DFT results

- TaNbO4 (space group P-421m): DFT-PBE E$_f$ -2.56 eV per atom
- Na$_2$Mg$_3$P$_2$S (space group P4/mmm): DFT-PBEsol E$_f$ -0.58 eV per atom
- ordered Ga$_{3.5}$Al$_{0.5}$NAs$_3$ (space group R3m): MACE-MPA-0 (machine-learned potential) E$_f$ -0.23 eV per atom
- BiAuCs$_2$I$_6$ (space group P4/mmm): DFT-PBEsol E$_f$ -0.96 eV per atom
- NbHfN$_2$ (space group C2): PET-MAD-S 1.6 (machine-learned potential) E$_f$ -1.57 eV per atom
- AlCuCl$_4$ (space group Cmmm): DFT-PBEsol E$_f$ -1.13 eV per atom
- Zn$_{17}$La$_2$ (space group R$\bar{3}$m): WC (remark: doubtful: it includes the strain energy of another functional's geometry) E$_f$ -0.25 eV per atom [experiment: formation enthalpy = -473.2 kJ/mol (powder, 298 K, solution calorimetry in liquid tin)]
- stishovite (SiO2) (space group P42/mnm): DFT (LDA) (remark: doubtful: it includes the strain energy of another functional's geometry) E$_f$ -3.16 eV per atom [experiment: formation enthalpy = -874.4 kJ/mol, or -3.0207 eV/atom (stishovite, 298 K)]
- ordered GaP$_{0.25}$As$_{0.5}$Sb$_{0.25}$ (space group R3m): DFT (LDA) E$_f$ -0.27 eV per atom
- HfZrTi2S8 (space group P422): PET-MAD-S 1.6 (machine-learned potential) E$_f$ -1.43 eV per atom
- VTa$_4$N$_5$ (space group I4/m): SevenNet-l3i5 (machine-learned potential) E$_f$ -0.98 eV per atom
- ordered NiGe$_{0.5}$Si$_{0.5}$ (space group Pmc2$_1$): MS2 (remark: doubtful: it includes the strain energy of another functional's geometry) E$_f$ -0.33 eV per atom
- ReTaB (space group Fmmm): DFT-PBE E$_f$ -0.38 eV per atom
- GeSc$_2$SeTe$_3$ (space group R3m): DFT-r2SCAN (remark: doubtful: it includes the strain energy of another functional's geometry) E$_f$ -1.10 eV per atom
- WTaTiN$_3$ (space group Pm): DFT-r2SCAN E$_f$ -1.24 eV per atom
- CeO$_2$ (space group P4$_2$/mnm): DFT-PBEsol E$_f$ -3.27 eV per atom [experiment: CeO2 (Fm-3m): formation enthalpy = -1089.9 kJ/mol (298 K)]
- ZnMg$_{10}$As (space group Amm2): SevenNet-l3i5 (machine-learned potential) (remark: doubtful: it relaxed to a cell whose proportions differ from the given one's by over 8%) E$_f$ -0.03 eV per atom
- ordered In$_{0.5}$Ga$_{0.5}$N (space group Pna2$_1$): PET-OMAD-S (machine-learned potential) E$_f$ -0.30 eV per atom
- InSb$_3$SeTe$_5$ (space group Pm): PBE+D3(BJ) E$_f$ -0.18 eV per atom
- ordered MgGe$_{0.5}$Si$_{0.5}$O$_3$ (space group Cc): DFT-r2SCAN (remark: doubtful: it includes the strain energy of another functional's geometry) E$_f$ -2.74 eV per atom
- ordered SrHf$_{0.5}$Zr$_{0.5}$O$_3$ (space group P4/mmm): DFT-PBE E$_f$ -3.28 eV per atom
- HfPbCl$_6$ (space group Pmma): vdW-DF-cx (remark: doubtful: it includes the strain energy of another functional's geometry) E$_f$ -1.41 eV per atom
- ordered CdZr$_{0.5}$Hf$_{0.5}$O$_3$ (space group P4/mmm): DFT-PBEsol E$_f$ -2.25 eV per atom
- AuNiB (space group Pmn21): SevenNet-l3i5 (machine-learned potential) (remark: doubtful: it relaxed to a cell whose proportions differ from the given one's by over 8%) E$_f$ 0.10 eV per atom
- NbSiC$_2$ (space group P$\bar{3}$m1): DFT (LDA) (remark: doubtful: it includes the strain energy of another functional's geometry) E$_f$ 0.14 eV per atom
- ZrSiC$_2$ (space group P3m1): DFT-PBE E$_f$ -0.07 eV per atom
- CuAu-ordered Ga$_{0.5}$Al$_{0.5}$As: PW91 E$_f$ -0.44 eV per atom
- half-Heusler NiTiSi: DFT-PBEsol E$_f$ -0.81 eV per atom
- CdSc2SnO6 (space group P-3m1): r²SCAN+D3(BJ) E$_f$ -2.58 eV per atom
- Pd$_4$TaCaP$_4$ (space group C2/m): DFT-PBE E$_f$ -0.54 eV per atom
- 6R-CaSi$_2$ (space group R$\bar{3}$m): LAK E$_f$ -0.34 eV per atom [experiment: formation enthalpy = -151 kJ/mol (C12, 298 K)]
- NbCl$_5$ (space group P2$_1$/c): r²SCAN+D3(BJ)-ATM E$_f$ -1.51 eV per atom [experiment: NbCl5 (monoclinic, C2/m): formation enthalpy = -797.5 kJ/mol (298 K)]